Computed values

compound  space group  system  theory  result  observed
barium zinc oxysulfide (BaZnOS)  P63mc, hexagonal  -  HSE06  calculated smallest direct gap 3.627 eV  -
GeSiN2O  Cc, monoclinic  using the TiSiN2O cell parameters  HSE06  calculated smallest direct gap 4.581 eV  -
Ga2Al5Sb7  R3m, rhombohedral  -  DD-RSH-CAM+SOC  calculated smallest direct gap 1.087 eV  -
Sr2YAgTe4  P2/m, monoclinic  -  r2SCAN+SOC  calculated smallest direct gap 1.041 eV  -
AlBN2  P3m1  -0.5% biaxial strain in the (0001) plane  HSE06  calculated smallest direct gap 6.634 eV  -
Cs2KInI4  P2/m, monoclinic  -  CAM-B3LYP  calculated smallest direct gap 6.376 eV  -
CsRb2ReO4  I-4, tetragonal  -  HSE06  calculated smallest direct gap 3.384 eV  -
Ga2TeSe  P-6m2, hexagonal  uniaxially strained by -1.2% along [11-20]  GW (G₀W₀@r2SCAN)  calculated smallest direct gap 1.436 eV  GaTe0.5Se0.5 (alloy, monoclinic, C2/m): band gap = 1.8 eV (nanostructure, photoluminescence)
AgCuAl2Se4  I-42m, tetragonal  -  WC  calculated smallest direct gap 0.523 eV  -
silver lanthanum molybdate (LaAgMo2O8)  I-4, tetragonal  (001) in-plane biaxial strain of +3%, no out-of-plane cell relaxation  DD-RSH-CAM  calculated smallest direct gap 5.813 eV  -
kesterite CZTS  -  uniaxially strained by +2% along [001]  GW (G₀W₀@r2SCAN)  calculated smallest direct gap 0.854 eV  -
BaCa2P2  P-3m1, trigonal  uniaxially strained by -1.5% along [11-20]  r2SCANh  calculated smallest direct gap 2.285 eV; energy relative to the unstrained structure 1.239 meV per atom; uniaxial stress (+ tensile, − compressive) -0.855 GPa  -
cesium hydrosulfide (CsHS)  P21/m, monoclinic  -  HSE06  calculated smallest direct gap 4.207 eV  -
CaPbO2S  P4mm, tetragonal  using the CaSnO2S cell parameters  HSE06  calculated smallest direct gap 1.067 eV  -
SrMgSe2  R-3m, rhombohedral  (0001) in-plane biaxial strain of +1.5%, no out-of-plane cell relaxation  HSE06  calculated smallest direct gap 2.997 eV  -
Na2HgSe2  I4/mmm, tetragonal  -0.8% equibiaxial strain in (001)  evGW0@PBEsol  calculated smallest direct gap 3.054 eV  -